DFT results

| Compound | Space group | Theory | Cell volume per atom [Å3/atom] | experiment |
|---|---|---|---|---|
| Ba2Mg | I4/mmm | vdW-DF3-opt2 | 47 | - |
| Hf3ZrO8 | I-42m | r2SCAN meta-GGA | 11 | - |
| Al4CO4 | Cmc2_1 | r2SCAN meta-GGA | 12 | volume 12.46 Å³/atom (diffraction) |
| Bi2Te3-type In2Te3 | - | rev-vdW-DF2 | 31 | In2Te3 (F-43m): volume 35.18 Å³/atom (diffraction) |
| AgTiF6 | P-1 | r2SCAN+U | 14 | volume 14.10 Å³/atom (diffraction) |
| 1T-PdTe2 | - | rev-vdW-DF2 | 25 | volume 23.90 Å³/atom (113 K, diffraction) |
| Tl2MgCl4 | I4/mmm | r2SCAN meta-GGA | 28 | - |
| Sr5In2Bi6 | Pbam | r2SCAN+rVV10 | 35 | - |
| Ti3Nb3Sn2 | R32 | r2SCAN meta-GGA | 18 | - |
| Ba4SiP4 | P-43n | r2SCAN+rVV10 | 31 | - |
| Hf2Ti2C3 | R-3m | r2SCAN meta-GGA | 13 | - |
| Rb2Ag2Zn | Immm | r2SCAN meta-GGA | 31 | - |
| Ge3WO6 | C2/c | r2SCAN+rVV10 | 15 | - |
| Sr2Ti3O8 | Cmmm | r2SCAN+U | 12 | - |
| Li3La5Ti6Nb2O26 | P2 | r2SCANh | 12 | - |
| ThMn2Ge2 | I4/mmm | r2SCAN meta-GGA | 19 | - |
| NaErF4 | I4_1/amd | PBE0 | 13 | - |
| MgTeO3 | Pbca | r2SCAN meta-GGA | 15 | - |
| zircon ScVO4 | - | HSE06+D3 | 11 | volume 11.79 Å³/atom (296 K, diffraction) |
| Sr16Cu8O23 | P-1 | r2SCAN+U | 15 | - |
| ZrHSe | Cm | r2SCAN+rVV10 | 15 | - |
| ScNi2In | Fm-3m | r2SCAN meta-GGA | 15 | - |
| ZrSiS | P4/nmm | r2SCAN meta-GGA | 17 | volume 16.86 Å³/atom (diffraction) |
| Ca8Ni | Fm-3m | r2SCAN meta-GGA | 39 | - |